Computed values

Task: estimate the PBEsol result for W2Mo (P-3m1) (-0.75% biaxial strain in the (0001) plane).
Answer: minimum optical phonon frequency ω$_{min}$ at the Γ point (imaginary modes negative) 163.5 cm^-1

Q: What does WC give for NbTaCN (Pm)?
A: The calculated energy band gap is 0.00 eV.

Task: estimate the PBEsol result for Ba2CaTi3O9 (P-3m1) (on the lattice of Ba2SrTi3O9) (remark: doubtful).
Answer: harmonic average of the effective mass of holes over crystal directions 1.153 m_e

Task: estimate the HSE06@PBE result for MoZnSr$_{2}$O$_{6}$ (Fm$\bar{3}$m) (at 7.5 GPa).
Answer: calculated E$_{g}$ (direct) 4.185 eV

Task: estimate the MS2 result for ordered PdSe$_{0.75}$S$_{1.25}$ (R3) (+1.6% (0001) biaxial strain, out-of-plane dimension fixed).
Answer: calculated energy band gap 0.00 eV

Task: estimate the PBEsol result for SnGaCu$_{6}$ (Pmm2) (biaxial ε$_{∥}$ = +1.6%, (001) plane).
Answer: volume 13.1 Å3/atom

Task: estimate the PBEsol result for a sheet of CdZnF4.
Answer: average two-dimensional elastic modulus E$_{2D}$ 44.25 N/m

Task: estimate the PBE result for ordered Sn$_{0.75}$Ge$_{0.25}$O$_{2}$ (Pmm2).
Answer: volume 11.9 Å3/atom

Task: estimate the HSE06 result for a sheet of carbon (in-plane ε$_{xx}$ = ε$_{yy}$ = +1%) (remark: doubtful: it includes the strain energy of another functional's geometry).
Answer: strain energy per atom 9.339 meV per atom

Q: What does r²SCAN give for rock-salt silicon carbide (Fm$\bar{3}$m)?
A: The DOS near E$_{F}$ (about ±0.2 eV) is 0.098 states/eV per atom and the energy difference ΔE with respect to the R3m phase is 823.4 meV per atom.

Task: estimate the rev-vdW-DF2 result for ordered Sn$_{0.5}$Ge$_{0.5}$S$_{0.25}$Se$_{0.75}$ (Pm) (at 2 GPa).
Answer: volume 23.4 Å3/atom

Task: estimate the HSE06@PBE result for InYGeSiO$_{7}$ (P1) (biaxial ε$_{∥}$ = +2%, (001) plane).
Answer: calculated E$_{g}$ (direct) 4.666 eV

Q: What does PBEsol give for L10 PtFe (P4/mmm) (remark: not the ground state)?
A: The volume is 13.3 Å3/atom.
As measured, it has a volume of 13.80 Å³/atom (diffraction).

Task: estimate the PBEsol result for Li2AuSn (F-43m) (on the lattice of Li2AuGe).
Answer: stiffness matrix element C44 67.15 GPa and ν$_{H}$ 0.373

Task: estimate the GLLB-SC result for SrSi6N8 (Imm2) (-4.5% uniaxial strain along [001]).
Answer: calculated energy band gap 5.93 eV
Experiment gives unstrained SrSi6N8 (Imm2) a band gap of 3.6 eV (powder, diffuse reflectance edge).

Task: estimate the r²SCAN result for PbSnSi (Cm) (remark: doubtful: it includes the strain energy of another functional's geometry).
Answer: formation enthalpy 0.29 eV atom⁻¹

Task: estimate the LDA result for ordered Sn$_{0.5625}$Si$_{0.4375}$ (Cmm2) (+1.6% (001) biaxial strain, out-of-plane dimension fixed).
Answer: DOS near E$_{F}$ (about ±0.4 eV) 0.092 states/eV per atom

Task: estimate the PET-OMAD-S+D3(BJ) (machine-learned potential) result for ZnSnN2 (R3m) (remark: without LO-TO splitting).
Answer: top zone-centre optical mode 642 cm^-1

Task: estimate the PET-MAD-S 1.6 (machine-learned potential) result for AlGaNP (R3m).
Answer: G$_{Hill}$ 54.25 GPa, Hill Young's modulus E$_{H}$ 137.6 GPa, stiffness matrix element C11 164.0 GPa, stiffness matrix element C12 56.97 GPa, stiffness matrix element C13 50.88 GPa and stiffness matrix element C33 257.6 GPa

Task: estimate the r²SCAN result for příbramite (copper antimony diselenide) (biaxial ε$_{∥}$ = +1.5%, (001) plane).
Answer: volume 24.4 Å3/atom

Task: estimate the HSE06 result for Pb2BiVO6 (P4/mmm) (remark: not the ground state).
Answer: magnetization M 0.10 Bohr magnetons per atom

Q: What does r²SCAN give for scheelite thorium germanate (biaxial ε$_{∥}$ = +1.5%, (001) plane)?
A: The lattice strain perpendicular to the (001) planes is -1.507 %.

Task: estimate the MEAM (force field) result for Fe$_{3}$Mn (C2/m) (biaxial ε$_{∥}$ = +2%, (001) plane).
Answer: strain energy per atom 3.992 meV per atom and mean biaxial stress (tension positive) 2.290 GPa

Q: What does r²SCAN give for MnPS3 (C2/m) (+2.25% uniaxial strain along [010])?
A: The calculated energy band gap is 2.16 eV.
In experiments on unstrained MnPS3 (monoclinic, C2/m), the optical gap is 3.0 eV.